DFT results

trigonal MgBeZnTe3 (space group P3m1) by MACE-MPA-0 (machine-learned potential) → E_f -0.54 eV/atom
rhombohedral MgCu2Se2(11-20) (space group R-3m), t_film = 11.7 Å by PBEsol+D3 → electron affinity 4.07 eV
MnBeTe2 (space group Cm) by HSE06 (remark: not the ground state) → volume 27.1 Å3/atom
orthorhombic SrGa2S4 (space group Cccm) by vdW-DF-cx → calculated largest energy gap near the Fermi level 2.761 eV, calculated HOMO-LUMO gap 2.761 eV; vs experiment: SrGa2S4 (orthorhombic layered, Fddd): band gap = 3.93 eV (powder, UV-vis-NIR diffuse reflectance)
HfNi2Si2 (space group I4/mmm), Pb substituting for Hf, 1 in 5 by HSE06 → near-Fermi-level density of states (DOS, window half-width ≈ 0.4 eV) 0.324 states/eV per atom
tetragonal HfNb2N(100) (space group P4/nmm), t_film = 9.7 Å by optB88-vdW (remark: doubtful: it includes the strain energy of another functional's geometry) → surface formation energy 2.49 J/m^2
rhombohedral ZrTa2Ir2Ga2(10-11) (space group R-3m), t_film = 7.4 Å by r2SCAN → near-Fermi-level density of states (DOS, window half-width ≈ 0.2 eV) 0.648 states/eV per atom
orthorhombic Y2Sc5GaN8 (space group C222), neutral N_{i} center, 32-atom cell, chemical potentials of the pure elements by LDA (remark: doubtful: it includes the strain energy of another functional's geometry) → defect formation enthalpy ΔHf 0.22 eV
tetragonal Sr2NiH5(100) (space group I4mm), t_film = 7.8 Å by MACE-MPA-0 (machine-learned potential) → surface formation energy 0.70 J/m^2
Ti2Co3Ir2Pt (space group C2/m) by SOGGA → E_f -0.51 eV/atom
orthorhombic TiNb2Ru6Al3(001) (space group Immm), t_film = 12.9 Å by HSE12s → vacuum work function 4.51 eV
monoclinic La2TaNbO8 (space group P2), Zr_{La} center (site 1 of 2), sublattice concentration 1/4 by MACE-MPA-0 (machine-learned potential) → substitution energy E_sub 1.73 eV